1. SnTi (space group P6₃/mmc): RPA@r2SCAN formation energy -0.15 eV per atom
2. ordered Mg₀.₅Hg₀.₅Se (space group I4̄2d), +2% uniaxial strain along [001]: HSE06 hybrid DFT lowest optical phonon at the zone centre (negative if imaginary) 32.63 cm⁻¹
3. ZnTe: HSE06 hybrid DFT calculated band gap 2.23 eV; vs observed: band gap = 2.26 eV (cubic, 300 K)
4. ordered In₀.₂Al₀.₈P₀.₄Sb₀.₆ (space group R3m): r2SCAN meta-GGA volume 26.7 Å³ per atom
5. AlO (space group Imm2), on the lattice of GaO: SG4 lowest optical phonon at the zone centre (negative if imaginary) 191.6 cm⁻¹
6. PbInNa₂ (space group F4̄3m): DFT (PBEsol) (remark: without LO-TO splitting) highest zone-center phonon 152 cm⁻¹
7. ordered KNa₀.₅Li₀.₅Te₀.₅Se₀.₅ (space group I2₁2₁2₁): r2SCAN meta-GGA formation energy -1.26 eV per atom
8. Sc₂Se₃ (space group Pnma), +4.5% biaxial strain in the (001) plane, other dimensions held: vdW-DF3-opt1 energy relative to the unstrained cell 44.12 meV/atom, mean in-plane stress, positive in tension 6.969 GPa
9. ordered LaIrGe₀.₅Si₀.₅ (space group P4mm): r2SCAN+SOC formation energy -0.93 eV per atom
10. SnPb (space group R3̄m): TPSS calculated band gap 0.00 eV
11. TlHCl₂ (space group R3̄m): HSE06+BSE binding energy of the lowest direct exciton 0.752 eV, energy of the lowest bright exciton 4.341 eV, refractive index at 589 nm with excitons 1.981
12. PdSeO₄ (space group C2/c), +2.4% uniaxial strain along [100]: DFT (PBEsol) lowest optical phonon at the zone centre (negative if imaginary) 94.80 cm⁻¹, mean electronic relative permittivity 4.743, long-wavelength refractive index (mean over directions) 2.178
13. AuAlSeS (space group Pma2): vdW-DF3-opt1 hole mass (harmonic mean over directions) 0.314 m_e, highest zone-centre vibration of the computed cell 474.6 cm⁻¹, energy of mixing from AuAlS2 and AuAlSe2 in the Pccm structure 1.569 meV/atom
14. Ga₂AgLiTe₄ (space group I4̄): PET-OMat-S (machine-learned potential) volume 31.2 Å³ per atom
15. TiZrSnC (space group P-6m2): r2SCAN meta-GGA formation energy -0.84 eV per atom
16. InB₃As₂Sb₂ (space group P4̄m2): r2SCAN+SOC formation energy 0.21 eV per atom
17. Bi₃Ga₃Cd₃SeS₂ (space group Cm): DFT (PBEsol) formation energy -0.26 eV per atom
18. Hg₂Cd₃MgS₆ (space group P3m1), +1.6% uniaxial strain along [11-20], other dimensions held: r2SCAN meta-GGA lowest optical phonon at the zone centre (negative if imaginary) 20.98 cm⁻¹
19. Ag₃SiF₇ (space group Cm), +3% biaxial strain in the (100) plane: HSE06+BSE binding energy of the lowest direct exciton 1.660 eV, energy of the lowest bright exciton 2.175 eV
20. hexagonal FeGe (space group P6/mmm), -2.4% uniaxial strain along [1-100]: rev-vdW-DF2 density of states within about 0.2 eV of the Fermi level 0.827 states/eV per atom, spin polarisation near the Fermi level -50.21 %, largest spin moment on one atom 1.560 μB; vs observed: unstrained FeGe (hexagonal, P6/mmm): ordered moment = 1.67 μB (for Fe, 4.2 K)
21. L12 TiNi3 (space group Pm-3m): r2SCAN meta-GGA (remark: without LO-TO splitting) highest zone-center phonon 279 cm⁻¹
22. Pt₃Pd₃Hf₂ (space group Fmmm): rSCAN (remark: doubtful: it includes the strain energy of another functional's geometry) energy of mixing from HfPd3 and HfPt3 in the Pm-3m structure -28.52 meV/atom
23. Ga₂PdPtTi₂ (space group P6̄m2): PET-OMAD-S (machine-learned potential) elastic constant C44 28.96 GPa, Poisson's ratio (Hill average) 0.357, longitudinal speed of sound in a polycrystal 4.716 km/s, transverse speed of sound in a polycrystal 2.222 km/s, elastic Debye temperature 302.9 K
24. Li₂O (space group Fm3̄m): r2SCAN meta-GGA (remark: without LO-TO splitting) highest zone-center phonon 546 cm⁻¹; vs observed: highest zone-centre phonon = 520 cm⁻¹ (antifluorite, powder, Raman spectroscopy)
25. MgBa₄Te₅ (space group R3̄m): mBEEF formation energy -1.78 eV per atom
26. Sr2V2O7 (space group C2/m): HSE06+BSE binding energy of the lowest direct exciton 2.249 eV, energy of the lowest bright exciton 3.340 eV, refractive index at 589 nm with excitons 1.944
27. NaLiBe2Sb2 (space group P-3m1): PET-OMat-S (machine-learned potential) volume 20.0 Å³ per atom
28. alpha-V₂Zn₂O₇ (space group C2/c): r2SCAN meta-GGA static dielectric constant 9.4; vs observed: static permittivity = 9.67 (polycrystal, microwave dielectric measurement)
29. RhNa₂O₂F (space group P3̄m1): SevenNet-0 (machine-learned potential) lowest optical phonon at the zone centre (negative if imaginary) 76.79 cm⁻¹
30. Ga₅N₂As₃ (space group R3m): r2SCAN meta-GGA formation energy -0.17 eV per atom
31. Pd₅NiHf₃Mg₃ (space group Cmm2), at 8 GPa: PET-MAD-S 1.6 (machine-learned potential) volume 15.9 Å³ per atom
32. HgAgCuGeS₃Te (space group P1): r2SCAN-L volume 23.8 Å³ per atom